Compound & Space group & System & Theory & Remark & Result & measured \\
\hline
Ni2Ge & Pnma & - & CHGNet 0.3.0 (machine-learned potential) & - & volume 12 Å³/atom & - \\
K2NaAlF6 & Fm-3m & -2.25% biaxial strain in the (111) plane, other dimensions held & HSE06@PBE & - & calculated smallest direct gap 9.710 eV & - \\
wurtzite ClCu & P6₃mc & (0001) biaxial strain, ε∥ = +3%, ε⊥ = 0 & LDA & without LO-TO splitting & highest zone-center phonon 260 cm-1 & unstrained ClCu (F-43m): highest zone-centre phonon = 166 cm⁻¹ (4.2 K, inelastic neutron scattering) \\
Ti2NbMoC4 & R3m & - & LDA & - & density of states within about 0.2 eV of the Fermi level 0.394 states/eV per atom & - \\
ordered W₀.₅Mo₀.₅SeTe & Imm2 & uniaxial strain ∥ [001]: +2% & PBE+D3(BJ) & - & hole mass (harmonic mean over directions) 1.177 m_e; energy relative to the unstrained cell 3.870 meV/atom; uniaxial stress, positive in tension 2.835 GPa & - \\
perovskite F₃MnTl & - & uniaxial strain ∥ [001]: +1.5% & PET-OMat-S (machine-learned potential) & - & volume 16 Å³/atom & - \\
Au₂Ba₃ & R3̄ & (0001) plane strained biaxially by +1% & PBE+D3 & - & density of states within about 0.4 eV of the Fermi level 0.789 states/eV per atom & - \\
F₄FeMg & Cmmm & - & PBE+U & - & calculated band gap 3.3 eV & - \\
NbSe₂ & R3̄m & - & r²SCAN+rVV10 & - & volume 23 Å³/atom & NbSe2 (P-6m2): volume = 21.56 Å³/atom (diffraction) \\
TlTi5Se8 & C2/m & at 2 GPa & GFN1-xTB (tight binding) & doubtful: it relaxed to a cell whose proportions differ from the given one's by over 8% & density of states within about 0.4 eV of the Fermi level 1.659 states/eV per atom & - \\
Co₅RuTaTi & Pmm2 & (100) plane strained biaxially by +2% & r²SCAN & - & lattice constant a 3.696 Å; lattice constant b 3.555 Å; lattice constant c 7.397 Å; density 10.67 g/cm³; mean distance to the nearest neighbour 2.531 Å; shortest distance from Ti to its first shell of neighbours 2.510 Å & - \\
La & Im-3m & - & r²SCAN & - & density 6.030 g/cm³; mean distance to the nearest neighbour 3.676 Å; lattice constant a 4.245 Å; mean distance from the La site to its 8 nearest neighbours 3.676 Å & density = 5.97 g/cm³ (bcc), a = 4.256 Å (γ, high-temperature phase, above 1134 K) \\